Ag<sub>3</sub>PS<sub>4</sub> (Pmn2<sub>1</sub>, #31), (001) biaxial strain, ε = +1.2%; SevenNet-0 (machine-learned potential); V/N: 22 Å³ per atom [experiment: unstrained Ag3PS4 (Pmn21): volume = 21.32 Å³/atom (diffraction)]
Ti<sub>2</sub>CSi (R-3m, #166); PET-OMat-S (machine-learned potential); V/N: 13 Å³ per atom
ordered Hf<sub>0.5</sub>Zr<sub>0.5</sub>O<sub>2</sub> (P2<sub>1</sub>/m, #11), (010) biaxial strain, ε = -1%; PBE; V/N: 11 Å³ per atom
TiCo (Pm-3m, #221), (001) biaxial strain, ε = -1.5%; PBEsol (remark: without LO-TO splitting); ω<sub>max</sub>(Γ): 236 cm^-1
beta-Pb<sub>3</sub>P<sub>2</sub>O<sub>8</sub>, +3% (11-20) biaxial strain, out-of-plane dimension fixed; rev-vdW-DF2; calculated direct band gap: 3.284 eV
Y<sub>2</sub>GeSiO<sub>7</sub> (Cm, #8), (010) biaxial strain, ε = +1%; PBE; CBM effective mass: 0.48 m_e
antifluorite Li<sub>2</sub>S; MACE-MPA-0 (machine-learned potential); V/N: 16 Å³ per atom [experiment: volume = 15.62 Å³/atom (diffraction)]
zinc blende BeSe, uniaxial ε_[110] = +2%, ε<sub>⊥</sub> = 0; LDA; strain energy: 3.112 meV per atom; longitudinal stress in uniaxial tension (+) or compression (−): 3.170 GPa
PdNi<sub>3</sub>GeSi (P3m1, #156); PBEsol; V/N: 12 Å³ per atom
ordered WS<sub>0.5</sub>Se<sub>1.5</sub> (P3m1, #156); PBE+D3(BJ); directional harmonic mean hole mass ⟨1/m<sub>h</sub>*⟩⁻¹: 0.783 m_e
PbZn<sub>4</sub>Se<sub>5</sub> (Imm2, #44); HSE06@PBE; calculated direct band gap: 2.020 eV
Zn<sub>2</sub>InGaO<sub>5</sub> (P6<sub>3</sub>/mmc, #194), (0001) biaxial strain, ε = -1.5%; PBEsol; cell parameter a: 3.256 Å; unit-cell parameter c: 22.71 Å; theoretical density: 6.294 g/cc; ⟨d<sub>NN</sub>⟩: 1.971 Å; distance from zinc to the closest atom in its first coordination shell: 1.959 Å; maximum first-shell bond length around zinc: 1.983 Å [experiment: unstrained Zn2InGaO5 (P63/mmc): a = 3.291, c = 22.485 Å (single crystal, single-crystal XRD)]
ZrSn<sub>3</sub>S<sub>8</sub>, two-dimensional crystal, in-plane uniaxial ε = +1.5%, ⊥ shortest lattice translation, other dimensions kept constant; LDA; electron affinity (EA): 6.2 eV
rock-salt ZrO (Fm-3m); LDA; near-Fermi-level density of states (DOS, window half-width ≈ 0.2 eV): 0.486 states/eV per atom
Ba<sub>2</sub>FeNbO<sub>6</sub> (Amm2, #38), alternating spin-up and spin-down (100) planes; PBE; near-Fermi-level density of states (DOS, window half-width ≈ 0.4 eV): 0.191 states/eV per atom; largest atomic spin magnetic moment: 3.382 μB; total energy with respect to the ferromagnetically initialised solution: -7.76 meV per Fe atom
CoCl<sub>3</sub> (P3<sub>2</sub>12, #153); r2SCAN+rVV10 (remark: doubtful: the cells may differ in a second way, such as a distortion that only some of them made, so their differences needn't come from the stated change); V/N: 20 Å³ per atom
PbFCl-type ZrOS, -2% [110] uniaxial strain; PBEsol; strain energy: 4.911 meV per atom; longitudinal stress in uniaxial tension (+) or compression (−): -5.824 GPa
CdH2O2, sheet; HSE06; ionization potential (IP): 5.4 eV
GeSi5C6 (P3m1), -4.5% biaxial strain in the (0001) plane; HSE06@PBE; calculated direct band gap: 4.018 eV
TaMoC2 (P4/mmm); LDA; near-Fermi-level density of states (DOS, window half-width ≈ 0.2 eV): 0.470 states/eV per atom; avg. Fermi velocity v<sub>F</sub>: 6.755 10⁵ m/s
Cd2Hg2S3Se (P3m1), -1% biaxial strain in the (10-10) plane; PBE; calculated electronic band gap: 0.0 eV
SnO<sub>2</sub> (P6<sub>2</sub>22, #180); HSE06@PBE; calculated electronic band gap: 3.7 eV [experiment: SnO2 (phase not stated): band gap = 3.5 eV (approximate value, undoped n-type)]
ordered Cd<sub>0.5</sub>Zn<sub>0.5</sub>Se (P-4m2, #115); rev-vdW-DF2; energy difference ΔE with respect to the R3m phase: -10.14 meV per atom
NbNiSi (F-43m, #216), (111) biaxial strain, ε = -1.5%; SevenNet-0 (machine-learned potential); strain energy: 2.120 meV per atom; mean in-plane normal stress in the tension-positive convention: -1.622 GPa
1T-PtSe2 (P-3m1); PBE (remark: doubtful); near-Fermi-level density of states (DOS, window half-width ≈ 0.2 eV): 0.227 states/eV per atom; avg. Fermi velocity v<sub>F</sub>: 3.919 10⁵ m/s
Pt<sub>2</sub>Ni<sub>2</sub>SiGe<sub>3</sub> (Pm, #6), (001) biaxial strain, ε = +1.5%; PBE; near-Fermi-level density of states (DOS, window half-width ≈ 0.2 eV): 0.344 states/eV per atom; strain energy: 4.124 meV per atom; mean in-plane normal stress in the tension-positive convention: 2.945 GPa
NiAs-type NbS, (0001) biaxial strain, ε = +2%; r2SCAN; cell parameter a: 3.361 Å; unit-cell parameter c: 6.528 Å; theoretical density: 6.500 g/cc; ⟨d<sub>NN</sub>⟩: 2.535 Å; distance from niobium to the closest atom in its first coordination shell: 2.535 Å; maximum first-shell bond length around niobium: 2.535 Å [experiment: unstrained NbS (NiAs type, P63/mmc): a = 3.33, c = 6.39 Å]
TiO<sub>2</sub> (P6<sub>4</sub>22, #181); LDA; V/N: 19 Å³ per atom [experiment: TiO2 (P42/mnm): volume = 10.41 Å³/atom (diffraction)]
LiBiHf<sub>2</sub>O<sub>6</sub> (R3, #146); PBEsol; calculated electronic band gap: 3.0 eV
InGa<sub>3</sub>Se<sub>3</sub>S (P3m1, #156); optB88-vdW; CBM effective mass: 0.11 m_e
Al<sub>12</sub>As<sub>9</sub>SbP<sub>2</sub> (Pm, #6), (010) biaxial strain, ε = +1.2%; PBE; maximum first-shell bond length around phosphorus: 2.431 Å; perpendicular strain ε<sub>⊥</sub> along the (010) normal: -0.662 %
NbMoSe<sub>2</sub>Te<sub>2</sub>, two-dimensional crystal, under an in-plane biaxial strain of +3%; WC; near-Fermi-level density of states (DOS, window half-width ≈ 0.2 eV): 0.509 states/eV per atom